First-principles data

Mo3Al2C (P4132) was studied in DFT-r2SCAN, where its bulk modulus equals 232 GPa. Measurements on it find a bulk modulus of 221.5 GPa (293 K, synchrotron powder XRD in a diamond anvil cell).
NbMoCo2Si2 (Pmn21) was studied in DFT-r2SCAN (remark: the magnetic order is undecided), where its magnetic moment per atom equals 0.09 μB per atom.
hexagonal Mg2Pd6B (magnesium palladium boride) (P-62m, no. 189) was studied in DFT-r2SCAN, where its formation energy from the elements equals -0.42 eV per atom.
Within DFT-r2SCAN, the (211) surface of monoclinic AgPbAuO2 (silver lead gold oxide) (C2/c, no. 15) is found to have a specific surface energy of 0.43 J m-2.